In the lab, Tl (P63/mmc) shows a shear modulus of 2.75 GPa (hcp) and a Young's modulus of 15.3 GPa (single crystal, Hill average of measured single-crystal constants). r2SCAN gives hcp Tl a shear modulus of 6 GPa and a Young's modulus of 16 GPa.

r2SCAN predicts that ScTi2N2 (Immm) has a shear modulus of 133 GPa and a Young's modulus of 321 GPa.

r2SCAN predicts that Tm6Fe2Cd (Immm) has a shear modulus of 27 GPa and a Young's modulus of 70 GPa.

r2SCAN gives Ta<sub>4</sub>Mo<sub>3</sub>Fe (Pmmm) a shear modulus of 96 GPa and a Young's modulus of 253 GPa.

PBEsol predicts that Ni<sub>2</sub>HfSb (P6<sub>3</sub>/mmc) has a shear modulus of 69 GPa and a Young's modulus of 182 GPa.

r2SCAN+rVV10 gives TaV (Pm-3m) a shear modulus of 56 GPa and a Young's modulus of 152 GPa.

r2SCAN gives Mo9Ni7P6 (P-1) a shear modulus of 86 GPa and a Young's modulus of 232 GPa.

r2SCAN gives La<sub>2</sub>ZnO<sub>4</sub> (Pnma) a shear modulus of 39 GPa and a Young's modulus of 103 GPa.

r2SCAN+rVV10 predicts that SrPdPtBi<sub>2</sub> (P2<sub>1</sub>/m) has a shear modulus of 17 GPa and a Young's modulus of 48 GPa.

r2SCAN predicts that TiTaC<sub>2</sub> (I4<sub>1</sub>/amd) has a shear modulus of 225 GPa and a Young's modulus of 542 GPa.

Experiment gives TiAl3 (tI8, I4/mmm) a shear modulus of 93 GPa (polycrystal, average of single-crystal constants) and a Young's modulus of 215.7 GPa (polycrystal, average of single-crystal constants). r2SCAN gives cubic TiAl<sub>3</sub> a shear modulus of 79 GPa and a Young's modulus of 194 GPa.

In the lab, TiSi2 (C49, Cmcm) shows a Young's modulus of 142 GPa (film, wafer curvature). In the lab, TiSi2 (Fddd) shows a shear modulus of 115 GPa. r2SCAN predicts that C49 TiSi<sub>2</sub> has a shear modulus of 116 GPa and a Young's modulus of 270 GPa.

r2SCAN predicts that AuZnAl (Fddd) has a shear modulus of 18 GPa and a Young's modulus of 50 GPa.

r2SCAN predicts that calcite-type AlBO3 (R-3c) has a shear modulus of 153 GPa and a Young's modulus of 375 GPa.

r2SCAN gives Sc5HfN6 (C2/m) a shear modulus of 177 GPa and a Young's modulus of 421 GPa.

r2SCAN predicts that Ga2(HPO3)3 (P63/m) has a shear modulus of 23 GPa and a Young's modulus of 56 GPa.

r2SCAN gives ZnAlAsS (Pmn2<sub>1</sub>) a shear modulus of 40 GPa and a Young's modulus of 101 GPa.

r2SCAN gives ZrRhGa (P-62m) a shear modulus of 56 GPa and a Young's modulus of 150 GPa.

r2SCAN predicts that double perovskite Ca<sub>3</sub>TeO<sub>6</sub> has a shear modulus of 69 GPa and a Young's modulus of 175 GPa.

r2SCAN gives ordered Hf<sub>0.5</sub>Zr<sub>0.5</sub>N (P4/mmm) a shear modulus of 163 GPa and a Young's modulus of 409 GPa.

r2SCAN+rVV10 gives Zn2GaO2N (P63mc) a shear modulus of 61 GPa and a Young's modulus of 163 GPa.

r2SCAN gives Sr<sub>2</sub>Ti<sub>2</sub>Sb<sub>2</sub>OF<sub>2</sub> (I4/mmm) a shear modulus of 44 GPa and a Young's modulus of 110 GPa.

r2SCAN predicts that CaAgSi<sub>2</sub> (Cmcm) has a shear modulus of 48 GPa and a Young's modulus of 119 GPa.

r2SCAN gives Y<sub>2</sub>CuAl<sub>3</sub> (Cm) a shear modulus of 57 GPa and a Young's modulus of 138 GPa.